AlBa2O6Ta (P4/mmm), (100)-plane biaxial strain: +2% by vdW-DF-C09 => reciprocal of the direction-averaged inverse hole effective mass 1.371 mₑ
InGaS2 (P-6m2) by PET-OMat-S+D3(BJ) (machine-learned potential) => bulk modulus B0 35 GPa
AuInSn (Cm) by r²SCAN => near-Fermi-level density of states (DOS, window half-width ≈ 0.2 eV) 0.314 states/eV per atom
Al2RuTiW (I4mm) by r²SCAN => lattice parameter a 3.118 Å, length of lattice vector c 15.18 Å, theoretical density 8.700 g cm⁻³, average distance from each atom to its closest neighbor 2.633 Å, shortest bond length from W to its first coordination sphere 2.669 Å, distance from W to its farthest first-shell neighbor 3.196 Å
Ti2NbN3 (C2/m) by DFT-LDA => V/N 9.5 Å³ per atom
cubic PbTiO3 (Pm-3m) by MS2 => V/N 12.2 Å³ per atom; vs experimental value: PbTiO3 (P4mm): volume 12.68 Å³/atom (298 K, diffraction)
SSnTe (F-43m), at the lattice parameters of MoSTe by CHGNet 0.3.0 (machine-learned potential) => Voigt–Reuss–Hill shear modulus 4.29 GPa, Hill-averaged Young's modulus 12.73 GPa, elastic stiffness coefficient c11 143.2 GPa, elastic stiffness coefficient c12 133.5 GPa, elastic stiffness coefficient c44 3.93 GPa, Poisson's ratio (Hill) 0.484
CuGeO2, isolated sheet by GGA-PBE (remark: doubtful) => near-Fermi-level density of states (DOS, window half-width ≈ 0.2 eV) 0.234 states/eV per atom
Mn2O5Sb2 (P-3m1), at p = 4.5 GPa by rev-vdW-DF2 => V/N 12.9 Å³ per atom
CuO6Sr2W (Fm-3m), at p = 2 GPa by GGA-PBE => total magnetic moment per atom 0.10 μB/atom
Cl3CoCs (P63/mmc), non-spin-polarized by GGA-PBE => V/N 26.8 Å³ per atom; vs experimental value: Cl3CoCs (P63/mmc): volume 27.09 Å³/atom (diffraction)
BiSbSe3, isolated sheet by rev-vdW-DF2 (remark: without LO-TO splitting) => highest Γ-point phonon frequency 195 cm⁻¹
wurtzite GaN, uniaxially strained by +2% along [1-100] by GW (G0W0@PBEsol) => calculated minimum direct energy gap 2.949 eV; vs experimental value: unstrained GaN (hexagonal, P63mc): band gap 3.4 eV
HfO4Ti (I-4m2), uniaxially strained by +1% along [001] by GLLB-SC => calculated minimum direct energy gap 4.678 eV
MoTi (Cmmm) by DFT-LDA => wavenumber of the lowest-lying optical phonon at the Brillouin zone centre (negative if imaginary) 182.6 cm⁻¹
HfO8Ti2V (Cmmm), uniaxially strained by -1.6% along [100] by SevenNet-0 (machine-learned potential) => V/N 11.1 Å³ per atom
C3Si5 (P-43m) by GGA-PBE (remark: without LO-TO splitting) => highest Γ-point phonon frequency 661 cm⁻¹
MoS4W, isolated sheet, -2% equibiaxial in-plane strain by GGA-PBE => strain energy 13.41 meV/atom, mean normal membrane stress (tension positive) -3.685 N/m
HfSi4Ti2Zr (Pm) by AM05 (remark: doubtful: it includes the strain energy of another functional's geometry) => formation energy per atom -0.90 eV/atom
B2NP (P-6m2) by rev-vdW-DF2 => lattice parameter a 2.920 Å, length of lattice vector c 6.649 Å, theoretical density 2.253 g cm⁻³, average distance from each atom to its closest neighbor 1.686 Å
Sb2O3 (P-421c) by GGA-PBE => V/N 17.4 Å³ per atom; vs experimental value: Sb2O3 (Fd-3m): volume 17.34 Å³/atom (diffraction)
WMo2N3 (P-3m1) by PW91 (remark: doubtful: it includes the strain energy of another functional's geometry) => formation energy per atom -0.36 eV/atom
N4Si2Zr (R3m), (0001)-plane biaxial strain: +2.4% by r²SCAN => calculated minimum direct energy gap 2.834 eV
InGaAlSb3 (P3m1) by PBE+D3 => V/N 31.4 Å³ per atom
F6Na2Ti (P-3m1) by HSEsol => calculated band-gap energy 6.77 eV
Co2PtNi5 (Cmmm) by MACE-MPA-0 (machine-learned potential) => wavenumber of the lowest-lying optical phonon at the Brillouin zone centre (negative if imaginary) 114.9 cm⁻¹
Mg2GeZnS4 (P4mm), +4.5% shear strain between [100] and [001] by r²SCAN (remark: doubtful: the cells may differ in a second way, such as a distortion that only some of them made, so their differences needn't come from the stated change) => average distance from each atom to its closest neighbor 2.508 Å, shortest bond length from Ge to its first coordination sphere 2.489 Å
Pb3STe2 (I4/mmm), (001)-plane biaxial strain: -1.6% by GGA-PBE (remark: doubtful: the gap is so narrow that the bands may be inverted) => electron band mass 0.16 mₑ
Fe3RuSi4 (R3) by mBJ (remark: doubtful: the gap is so narrow that the bands may be inverted) => electron band mass 2.33 mₑ
AgLaO7Ta2 (P4/mmm) by GGA-PBE (remark: doubtful: it includes the strain energy of another functional's geometry) => formation energy per atom -2.62 eV/atom
Bi3Fe2AlO9 (Cmmm) by DFT-LDA => total magnetic moment per atom 0.43 μB/atom
AlAs3P2Sb4 (I-4m2), at the lattice parameters of In4AlP2As3 by r²SCAN => calculated band-gap energy 0.00 eV